Calculated properties

formula & space group & system & expt. & theory & average volume per atom [Å^3/atom] \\
\hline
AlB4Mn & P6/mmm, No. 191 & non-spin-polarized & - & r²SCAN & 8 \\
AuBaNSr & R3m, No. 160 & - & - & r²SCAN & 26 \\
Fe2Ge3O8 & C2/m, No. 12 & - & - & r2SCAN+U & 11 \\
Ge2Rh2Tb & I4/mmm, No. 139 & - & volume 17.43 Å³/atom (diffraction) & r²SCAN & 17 \\
cesium hexabromotungstate(IV) & I4/mmm, No. 139 & - & Cs2WBr6 (Fm-3m): volume 34.34 Å³/atom (diffraction) & r²SCAN & 36 \\
F7InLi4 & F-43m, No. 216 & - & - & r²SCAN & 13 \\
Bi2Po3 & R-3m, No. 166 & - & - & vdW-DF-cx & 36 \\
CoGa2Mn3V2 & R3m, No. 160 & - & - & r²SCAN & 13 \\